[r2SCAN] ErNiZnSi2 [Cmmm], (131) surface, no spin: γ_surf = 1.26 J m-2
[r2SCAN] Nb-Mo-Ga compound Nb2MoGa [P42/mmc, tetragonal]: theoretical density = 8.88 g/cm³, formation energy ΔEcp relative to the most competing phases = 101 meV atom⁻¹, cohesive energy Ec = 5.54 eV/atom, total DOS at the Fermi energy = 0.87 per eV per atom
[r2SCAN] Na-Ca-Pd compound Na8CaPd [Cmcm, orthorhombic]: atomic volume = 34.7 A^3/atom
[r²SCAN+rVV10] Na-Zn-Bi compound NaZn2Bi2 [P-3m1, trigonal]: net magnetization = 0.00 Bohr magnetons per atom
[r2SCAN] Ti-Mn compound TiMn2 [P63/mmc, hexagonal]: net magnetization = 0.00 Bohr magnetons per atom
[HSE06] TaSbO4 [C2/c, monoclinic]: theoretical band-gap energy = 3.67 eV; vs experiment: TaSbO4 (Pna21): band gap 3.7 eV (powder, diffuse reflectance)
[r2SCAN] strontium hafnium tantalum oxide Sr2HfTa3O7 [I4mm, tetragonal]: shear modulus = 98 GPa, E = 248 GPa
[r²SCAN+rVV10] ordered Ga0.5Al0.5Bi [I-42d, tetragonal]: shear modulus = 25 GPa, E = 64 GPa
[Boltzmann equation in PET-MAD, on a structure that the potential relaxed and DFT didn't] Li2Ta2TeO9 [R-3c, rhombohedral], temperature: 300: average lattice thermal conductivity at room temperature from the Boltzmann transport equation with a machine-learned potential = 4.99 W m⁻¹ K⁻¹, mean lattice contribution to the thermal conductivity at room temperature with all elements monoisotopic (Boltzmann equation, machine-learnt potential) = 5.19 W m⁻¹ K⁻¹, MLIP-predicted mean relative line width of the phonon modes at room temperature from the Peierls-Boltzmann equation = 2.21 %, coherence fraction κC/κL at room temperature (MLIP, BTE) = 11.64 %, fraction of the scattering of heat-carrying phonons arising from four-phonon (4ph) processes at room temperature in a Boltzmann transport calculation with a machine learning interatomic potential (MLIP) = 10.8 %, phonon mean free path at 50% cumulative lattice thermal conductivity at room temperature (BTE, machine-learning potential) = 35.7 nm
[r2SCAN] Ti-Nb-Ru compound TiNbRu2 [R-3m, rhombohedral]: formation energy = -0.53 eV/atom
[r2SCAN] palladium beryllium silicide Pd4Be3Si [R3, rhombohedral]: atomic volume = 12.1 A^3/atom
[r2SCAN] Li7B8C8 [P-3m1, trigonal]: shear modulus = 102 GPa, E = 248 GPa
[Boltzmann equation in r²SCAN+rVV10] ordered In0.25Al0.75Sb [P-43m, cubic]: off-diagonal share of the lattice thermal conductivity at room temperature from r2SCAN Boltzmann transport = 0.64 %, lattice thermal conductivity anisotropy ratio κ_max/κ_min at room temperature (BTE, r2SCAN) = 1.00, κ_lat along the lowest-conductivity axis (T = 300 K, BTE, r²SCAN) = 20.96 W m⁻¹ K⁻¹, mean relative phonon linewidth at room temperature (BTE, r2SCAN) = 0.35 %, average lattice thermal conductivity at room temperature (r2SCAN+rVV10) = 21.0 W m⁻¹ K⁻¹
[r2SCAN] YPtSbO6 [P312, trigonal], temperature: 300: LTC in the direction of easiest heat flow at room temperature from the phonon Boltzmann equation at the r2SCAN level = 17.38 W m⁻¹ K⁻¹, r2SCAN-BTE orientationally averaged lattice thermal conductivity at room temperature in the isotopically pure limit = 14.88 W m⁻¹ K⁻¹, τ_4ph⁻¹/τ_tot⁻¹ for heat-carrying modes (r2SCAN-BTE, T = 300 K) = 2.5 %, thermal-conductivity-weighted median phonon mean free path at room temperature from r2SCAN BTE calculations = 63.7 nm, lattice contribution to the thermal conductivity along a at room temperature (Boltzmann transport, r2SCAN functional) = 17.38 W m⁻¹ K⁻¹, b-axis lattice thermal conductivity at room temperature from the Boltzmann transport equation with r2SCAN = 17.38 W m⁻¹ K⁻¹
[vdW-DF3-opt2] cesium calcium indium sulfide CsCaInS3 [Pnma, orthorhombic]: atomic volume = 28.4 A^3/atom
[r2SCAN] lanthanum titanium oxide La4Ti3O12 [R-3, rhombohedral]: shear modulus = 78 GPa, E = 202 GPa